Simulation summary

1. Al₄N₃Cl₃, isolated sheet: DFT-LDA calculated band-gap energy 3.04 eV
2. ordered AgGa₀.₅Al₀.₅S₂ [No. 82], +2.4% biaxial strain in (001), no Poisson relaxation: r2SCANh+D4 calculated band-gap energy 2.50 eV
3. MoMnN₂ [No. 187], under 12 GPa: DFT-LDA calculated band-gap energy 0.00 eV
4. BiNbI8 [C2/m]: DFT (PBE) calculated band-gap energy 0.21 eV
5. silica [No. 46], (100) plane strained biaxially by +0.75%: DFT (PBEsol) calculated band-gap energy 5.71 eV [observed: unstrained SiO2 (amorphous, fused silica): band gap 8.9 eV]
6. Cu₃MnNi₄ [No. 139], (001) plane strained biaxially by +0.5%: DFT (PBE) calculated band-gap energy 0.00 eV
7. barium zirconate [No. 65], using the PbZrO₃ cell parameters: HSE06@PBE calculated band-gap energy 4.97 eV [observed: unstrained BaZrO3 (cubic perovskite, Pm-3m): band gap 5.3 eV]
8. LaAlO3 [P63/mmc]: r2SCAN meta-GGA calculated band-gap energy 4.03 eV [observed: LaAlO3 (perovskite, R-3c): band gap 5.6 eV]
9. Sc₂CS [No. 156], (0001) plane strained biaxially by -1.5%: DFT-LDA calculated band-gap energy 1.13 eV
10. sodium carbonate [No. 12], (100) plane strained biaxially by +2.4%: HSE06@PBE calculated band-gap energy 5.52 eV
11. skutterudite Co₄NaSb₁₂: r2SCAN+rVV10 calculated band-gap energy 0.00 eV
12. GaSn3 [Fm-3m]: WC calculated band-gap energy 0.00 eV
13. double perovskite Cs2NaScCl6 [Fm-3m]: HSE06 hybrid DFT calculated band-gap energy 5.63 eV
14. IrCoGe₂Si₂ [No. 166]: RPBE calculated band-gap energy 0.00 eV
15. lanthanum lutetium oxide [No. 156]: SCAN calculated band-gap energy 4.53 eV [observed: LaLuO3 (perovskite, Pnma): optical gap 5.6 eV]
16. cubic perovskite yttrium orthoaluminate: r2SCAN meta-GGA calculated band-gap energy 3.38 eV
17. ordered SnS₁.₂₅Se₀.₇₅ [No. 160], -1.5% strain applied along the [1-100] axis: r2SCAN meta-GGA calculated band-gap energy 0.86 eV [observed: unstrained SnS1.25Se0.75 (alloy, P-3m1): optical gap 1.71 eV (300 K, piezoreflectance)]
18. L12 Pd₃V: DFT (PBE) (remark: not the ground state) calculated band-gap energy 0.00 eV
19. Nb₂TaLi₃O₉ [No. 8]: HSE06@PBE calculated band-gap energy 4.59 eV
20. HInO₂ [No. 31]: B3LYP calculated band-gap energy 3.99 eV [observed: optical gap 3.7 eV (at an unstated temperature, by diffuse reflectance, on a powder)]
21. AgTaS3 [R3c]: PBE0@PBE calculated band-gap energy 2.30 eV
22. barium aluminum tantalate [No. 123]: HSE06@PBE calculated band-gap energy 2.78 eV
23. AlNa₃CSe [No. 46], (001) plane strained biaxially by +1%: HSE06@PBE calculated band-gap energy 1.19 eV
24. B₃Sb₂As [No. 44], (001) plane strained biaxially by -0.75%: PBEsol+D3(BJ) calculated band-gap energy 0.61 eV